DFT results

When hcp Ar in P6₃/mmc is calculated with r²SCAN+D4, the calculated minimum direct band gap is 9.612 eV. In experiments on Ar (fcc, Fm-3m), the band gap is 14.2 eV.
We ran SevenNet-0 (machine-learned potential) on Au₆LiCoMn in Cm (remark: without LO-TO splitting) and found that its highest optical phonon frequency at Γ is 404 cm⁻¹.
We ran rVV10 on SnV₂PtS₈ in P2/m and found that its ΔHf is -0.6 eV atom⁻¹.
When In5GaP3Sb3 in P3m1 (+2.4% uniaxial strain along [0001]) is calculated with SG4, the strain energy is 4.471 meV atom⁻¹ and the σ_uniaxial (tensile > 0) is 2.104 GPa.
When Mo₂Ti₄NbTa in P4̄m2 is calculated with DFT (PBEsol), the N(E) within ~0.2 eV of EF is 1.789 states/eV per atom.
We ran r2SCAN meta-GGA on ordered ScAs₀.₅Sb₀.₅ in R3̄m and found that its cell parameter a is 3.997 Å, its c-axis lattice parameter is 19.91 Å, its ρ is 5.184 g/cm^3, its mean distance to the closest neighbouring atom is 2.804 Å, its minimum first-shell distance around Sb is 2.924 Å and its longest Sb bond length in the first coordination shell is 2.924 Å.
We ran HSE06+BSE on CBrN in Pmmn (on the lattice of CClN) and found that its ground-state direct-exciton binding energy is 1.621 eV, its energy of the lowest optically active exciton is 4.494 eV and its n_BSE(589 nm) is 1.922.
We ran r2SCAN meta-GGA on Mg₃N₂ in P3̄m1 and found that its hole effective mass (harmonic mean over directions) is 0.478 m_0.
We ran r2SCAN meta-GGA on Pd20AgAu3 in I4/mmm (+0.8% uniaxial strain along [110]) and found that its volume is 15 Å³/atom.
We ran HSE06 hybrid DFT on MnGa2S4 in P-3m1 (remark: not the ground state; doubtful) and found that its calculated electronic band gap is 1.0 eV. Experimentally, MnGa2S4 (I-4) has a band gap of 3.47 eV (single crystal, in the basal plane, spectroscopic ellipsometry).
We ran r2SCAN meta-GGA on Sn₂Sc₂O₇ in Fd3̄m and found that its calculated electronic band gap is 3.6 eV.
When Rh5Ag in Cmmm is calculated with AM05, the N(E) within ~0.2 eV of EF is 1.761 states/eV per atom.
We ran GFN1-xTB (tight binding) on GaPd₆ in R3̄ and found that its volume is 15 Å³/atom.
We ran PET-OMat-S (machine-learned potential) on CuInBaTe₂Se in Cmc2₁ and found that its volume is 30 Å³/atom.
We ran vdW-DF-cx on Pt in Fm-3m and found that its second-order elastic constant C44 is 90.39 GPa, its polycrystalline Poisson's ratio ν (Hill average) is 0.389, its isotropic aggregate VP is 4.196 km s⁻¹, its S-wave velocity of the polycrystalline material is 1.791 km s⁻¹ and its elastic Debye temperature θD is 243.7 K. When it is measured, the C44 is 76.5 GPa (single crystal, 300 K), the Poisson's ratio is 0.38 (polycrystal, 295 K), the longitudinal speed of sound is 3.96 km/s (298 K), the transverse speed of sound is 1730 m/s (293 K) and the Debye temperature is 240 K (low-temperature value).
When HfCuGeSi in P4/nmm is calculated with WC, the N(E) within ~0.2 eV of EF is 0.389 states/eV per atom.
When TiTa7 in P4/mmm (-1% uniaxial strain along [001]) is calculated with EAM (force field), the strain energy is 0.673 meV atom⁻¹ and the σ_uniaxial (tensile > 0) is -1.173 GPa.
We ran r²SCAN+rVV10 on Ta5Nb in P-3m1 (remark: doubtful) and found that its N(E) within ~0.2 eV of EF is 1.209 states/eV per atom.
We ran GAM on Mn4Ni5 in I4/mmm (+3% biaxial strain in the (001) plane) (remark: not the ground state) and found that its N(E) within ~0.2 eV of EF is 0.820 states/eV per atom, its spin polarization around the Fermi energy is -44.74 % and its largest local magnetic moment (spin contribution) is 3.527 Bohr magnetons.
When NbTaFeO₆ in Cm (spins parallel) is calculated with r2SCAN meta-GGA, the total magnetic moment per atom is 0.4 μB/atom.
We ran rVV10 on InCaI₃ in Cmcm and found that its E − E(R3m) is -109.6 meV atom⁻¹.
We ran r²SCAN+D3(BJ) on Mo₃SnS₇Te in P3m1 and found that its ΔHf is -0.7 eV atom⁻¹.
When SbSe2 in R-3m is calculated with OFR2 (remark: doubtful: it includes the strain energy of another functional's geometry), the ΔHf is -0.2 eV atom⁻¹.
When VCsAs₂S₇ in C2 is calculated with HSE06 hybrid DFT (remark: doubtful), the calculated electronic band gap is 1.5 eV.